Computed values

We ran r2SCAN on SrCa<sub>3</sub>Zn<sub>8</sub> in Cm and found that its unit cell dimension a is 9.656 angstrom, its lattice parameter b is 5.575 angstrom and its c-axis length is 9.589 angstrom.
We ran r2SCAN on Zn substituting for Pd (13-fold site) in Pd3Au2Al in Cmmm (16.7% Zn) and found that its unit cell dimension a is 4.076 angstrom, its lattice parameter b is 12.05 angstrom, its c-axis length is 7.589 angstrom, its mean distance between the dopant and its 13 nearest neighbours is 2.872 angstrom and its per-atom volume change ΔV/V<sub>0</sub> is 0.054 %.
When Nb<sub>4</sub>W<sub>2</sub>C<sub>5</sub> in C2 is calculated with r2SCAN, the unit cell dimension a is 5.407 angstrom, the lattice parameter b is 9.499 angstrom, the c-axis length is 5.379 angstrom and the β angle of the conventional unit cell is 109.5 °.
When In substituting for Bi in Bi2O2Te in I4/mmm (10% In) is calculated with r2SCAN, the unit cell dimension a is 3.967 angstrom, the c-axis length is 12.75 angstrom, the mean distance between the dopant and its 4 nearest neighbours is 2.265 angstrom and the per-atom volume change ΔV/V<sub>0</sub> is -1.401 %.
In experiments on Hg (I4/mmm), a = 3.995, c = 2.825 Å (77 K, X-ray diffraction). When beta-Hg is calculated with PBEsol, the unit cell dimension a is 3.734 angstrom and the c-axis length is 3.426 angstrom.
We ran r2SCAN on a germanium substitutional on gallium in chalcopyrite CuGaTe<sub>2</sub> (dopant: Ge, 25%) and found that its unit cell dimension a is 6.065 angstrom, its c-axis length is 12.10 angstrom, its mean distance between the dopant and its 4 nearest neighbours is 2.763 angstrom and its per-atom volume change ΔV/V<sub>0</sub> is 1.745 %.
We ran PBEsol on Ca2Mn2P2N in C2/m and found that its unit cell dimension a is 10.49 angstrom, its lattice parameter b is 3.680 angstrom, its c-axis length is 6.613 angstrom, its mass per unit volume is 4.176 g cm⁻³, its mean NN distance is 2.109 angstrom and its β angle of the conventional unit cell is 124.1 °.
We ran r2SCAN on Hf<sub>2</sub>TiNbN<sub>4</sub> in R3m and found that its unit cell dimension a is 3.135 angstrom, its c-axis length is 30.66 angstrom, its mass per unit volume is 10.57 g cm⁻³, its mean NN distance is 2.197 angstrom and its closest atom–atom distance is 2.126 angstrom.
When Co substituting for Cu (next to 6 Cu, 3 Ni and 3 Pt) in PtNi2Cu4 in R3m (6.25% Co) is calculated with PBEsol, the unit cell dimension a is 2.580 angstrom, the c-axis length is 42.88 angstrom, the mean distance between the dopant and its 12 nearest neighbours is 2.559 angstrom and the per-atom volume change ΔV/V<sub>0</sub> is -0.083 %.
When In<sub>3</sub>GaP<sub>3</sub>Sb in Amm2 is calculated with HSE06, the unit cell dimension a is 4.219 angstrom, the lattice parameter b is 8.397 angstrom, the c-axis length is 11.93 angstrom, the mass per unit volume is 4.940 g cm⁻³, the mean NN distance is 2.498 angstrom and the closest atom–atom distance is 2.391 angstrom.
When Zn substituting for Au (site 2 of 5) in PtAu15 in P-6m2 (2.22% Zn) is calculated with r2SCAN, the unit cell dimension a is 5.760 angstrom, the c-axis length is 9.660 angstrom, the mean distance between the dopant and its 12 nearest neighbours is 2.865 angstrom and the per-atom volume change ΔV/V<sub>0</sub> is -0.453 %.
We ran r2SCAN on a silver substitutional on ruthenium in RuRhNi<sub>2</sub>Al<sub>4</sub> in P4/mmm (site fraction 1/4) and found that its unit cell dimension a is 4.147 angstrom, its c-axis length is 5.918 angstrom, its mean distance between the dopant and its 8 nearest neighbours is 2.605 angstrom and its per-atom volume change ΔV/V<sub>0</sub> is 1.394 %.